{"formula": "2H-gallium phosphide(10-10) surface", "case": "13.5 Å thin film", "xc": "DFT (PBE)", "γ_surf [J/m^2]": 0.6, "observed": "GaP (F-43m): surface energy = 2 J/m² (single crystal, (111) face, indentation bend fracture)"}
{"formula": "gadolinium oxyselenide (Gd2O2Se)", "sg": "P-3m1", "xc": "DFT (PBEsol)", "length of lattice vector a [Å]": 3.852, "unit cell dimension c [Å]": 6.814, "observed": "a = 3.873, c = 6.854 Å (hexagonal La2O3 type)"}
{"formula": "NiPdGe2", "case": "(100)-cut slab, thickness: approx. 9 Å, indexing: ordered cell", "xc": "DFT (PBEsol)", "length of lattice vector a [Å]": 5.536, "unit cell dimension b [Å]": 5.980, "average nearest-neighbour interatomic distance [Å]": 2.375, "separation of the outermost nuclei along the surface normal [Å]": 6.961}
{"formula": "WTa2CN2", "sg": "Amm2", "xc": "PET-MAD-S 1.6 (machine-learned potential)", "bulk modulus B_0 [GPa]": 286}
{"formula": "NbTi2HfO8", "sg": "C222", "xc": "DFT (PBE)", "mean bond length at the Nb site for 6-fold coordination [Å]": 2.001}
{"formula": "VTaN2(100) surface", "sg": "Imm2", "case": "4.3 Å thin film", "xc": "DFT (PBE)", "N(E) within ~0.2 eV of E_F [states/eV per atom]": 1.121}
{"formula": "ordered CdS0.75Te0.25", "sg": "R-3m", "case": "substitutional Ga on the Cd site (Ga(Cd)) (next to 6 S), 1-in-16 replacement", "xc": "DFT (PBEsol)", "N(E) within ~0.4 eV of E_F [states/eV per atom]": 0.152}
{"formula": "CuSnO2", "sg": "P4mm", "case": "Ga substituting for Cu, 25% Ga", "xc": "DFT (r2SCAN)", "N(E) within ~0.4 eV of E_F [states/eV per atom]": 0.170}
{"formula": "Cd2BaP2", "sg": "P-3m1", "xc": "DFT (PBE)", "mean atomic volume [Å3/atom]": 26}
{"formula": "HfNb2CN2", "sg": "P-3m1", "case": "(10-10) surface, 10.9 Å film", "xc": "vdW-DF-C09", "remark": "doubtful: it includes the strain energy of another functional's geometry", "γ_surf [J/m^2]": 2.9}
{"formula": "GaAlNAs", "sg": "P3m1", "case": "C substituting for N (1-fold site), 12.5% C", "xc": "DFT (LDA)", "N(E) within ~0.4 eV of E_F [states/eV per atom]": 0.103}
{"formula": "BaCo2As2", "sg": "I4/mmm", "case": "(101) surface, 3.7 Å film", "xc": "DFT (PBEsol)", "γ_surf [J/m^2]": 1.1}
{"formula": "YSc2N3", "sg": "P-3m1", "case": "(10-10) surface, 8.5 Å film", "xc": "DFT (PBEsol)", "N(E) within ~0.2 eV of E_F [states/eV per atom]": 0.359}
{"formula": "boron subphosphide (B6P)", "sg": "R-3m", "case": "neutral P-site vacancy (V(P)), periodic cell with 28 atoms", "xc": "HSE06@PBE", "remark": "doubtful", "calculated max. energy gap near E_F [eV]": 0.627, "observed": "undoped B6P (R-3m): band gap = 3.3 eV (300 K, indirect)"}
{"formula": "In", "sg": "Fm-3m", "xc": "DFT (PBEsol)", "N(E) within ~0.2 eV of E_F [states/eV per atom]": 0.459, "⟨v_F⟩ [10⁵ m/s]": 14.14}
{"formula": "cinnabar-type mercuric oxide", "case": "neutral O-site vacancy (V(O)), (0001) biaxial strain ε = -0.75%, 24-atom cell, Hg-rich limit", "xc": "PBE+D3(BJ)", "ΔE_f [eV]": 0.5}
{"formula": "AlPdLi2", "sg": "F-43m", "case": "neutral Li-site vacancy (V(Li)) (next to 4 Al and 4 Li), periodic cell with 64 atoms", "xc": "DFT (PBEsol)", "mean outward displacement of first-shell atoms from the defect site [Å]": -0.197, "largest displacement of a host atom [Å]": 0.417}
{"formula": "NiCo2Fe3", "sg": "P4/mmm", "xc": "EAM (force field)", "isotropic shear modulus μ (Hill approximation) [GPa]": 58.98, "Young's modulus (Voigt–Reuss–Hill average) [GPa]": 158.2, "elastic constant C11 [GPa]": 191.2, "elastic constant C12 [GPa]": 153.3, "elastic constant C13 [GPa]": 153.7, "elastic constant C33 [GPa]": 191.9}
{"formula": "Ni4GeSi", "case": "(010) film, about 10 Å thick (on the ordered crystal's own axes), with Pt for the outermost Ge", "xc": "DFT (PBEsol)", "N(E) within ~0.2 eV of E_F [states/eV per atom]": 0.736}
{"formula": "zircon (ZrSiO4)", "xc": "DFT (PBE)", "calculated band gap [eV]": 4.5, "observed": "band gap = 7.1 eV (estimate from synchrotron-excited luminescence spectra)"}
{"formula": "Ca3SSe2", "sg": "P-6m2", "xc": "r²SCAN+rVV10", "remark": "doubtful: it includes the strain energy of another functional's geometry", "ΔE_f [eV per atom]": -2.3}
{"formula": "VTiC2(110) surface", "sg": "P4/mmm", "case": "4.2 Å thin film", "xc": "DFT (PBE)", "E_vac − E_F [eV]": 3.8}
{"formula": "wurtzite GaN", "sg": "P63mc", "case": "(10-10) surface, 11.0 Å film", "xc": "DFT (LDA)", "ionization potential [eV]": 6.1, "observed": "GaN (P63mc): ionisation energy = 7.5 eV (p-type; sum of electron affinity and band gap)"}
{"formula": "magnesium metastannate (MgSnO3)", "sg": "C2/m", "case": "(001) facet, 6.0 Å thin film", "xc": "DFT (PBEsol)", "γ_surf [J/m^2]": 0.9}